DFT results

AcRh₃Sn₂ (space group P6/mmm, no. 191), neutral Rh vacancy (VRh), Rh-rich by r2SCAN meta-GGA -> formation energy E_f 1.63 eV
SrAg₂O₂ (space group I4₁/amd, no. 141), (211) slab by r2SCAN meta-GGA (remark: may be polar) -> surface formation energy 0.82 J/m2
Sr₂TaN₃ (space group C2/c, no. 15) by HSE06 hybrid DFT -> calculated smallest direct gap 3.56 eV
Rb2KAlP2 (space group Ibam) by HSE06 hybrid DFT -> calculated smallest direct gap 1.64 eV, calculated band gap with SOC 1.64 eV
Li3MgAg6 (space group P21/m), (113) surface by r2SCAN meta-GGA -> surface formation energy 0.79 J/m2
Cu2Al2Se3S (space group C2), (110) surface by r2SCAN meta-GGA -> surface formation energy 0.48 J/m2
La₃NbO₇ (space group Cmcm, no. 63) by r2SCAN meta-GGA -> volume 15.0 Å³ per atom; vs observed: volume = 15.01 Å³/atom (diffraction)
Ge₅Si₁₁ (space group P1, no. 1) by r2SCAN meta-GGA -> volume 20.9 Å³ per atom
HfZr (space group P6̄m2, no. 187), (112̄2) slab by r2SCAN meta-GGA -> surface formation energy 2.04 J/m2
Mg₁₆W₇MoO₄₀ (space group Fmm2, no. 42) by r2SCANh -> volume 11.9 Å³ per atom
BaCdP (space group C2/m, no. 12) by r2SCAN meta-GGA -> crystallographic density Dx 5.24 g/cc, ΔE vs. competing phases 34 meV atom⁻¹, cohesive energy Ec 3.04 eV atom⁻¹
Sm₂CuGe₂O₈ (space group Cm, no. 8) by r2SCAN meta-GGA -> volume 12.5 Å³ per atom